Simulation summary

revPBE run on iron phosphorus trisulfide (FePS3) (C2/m) (remark: the highest polar mode's) finished: transverse optical phonon frequency at the Γ point = 547 cm^-1
DFT-r2SCAN run on lanthanum copper oxyselenide (LaCuOSe) (P4/nmm) finished: lattice parameter a = 4.057 Å, c lattice constant = 8.815 Å; vs measured: a = 4.067, c = 8.797 Å (powder, X-ray diffraction)
optB88-vdW run on Hg3AsS4Br (P6_3mc) finished: enthalpy of formation = -0.21 eV atom⁻¹
vdW-DF-cx run on Th3P4-type La3Te4 finished: enthalpy of formation = -1.65 eV atom⁻¹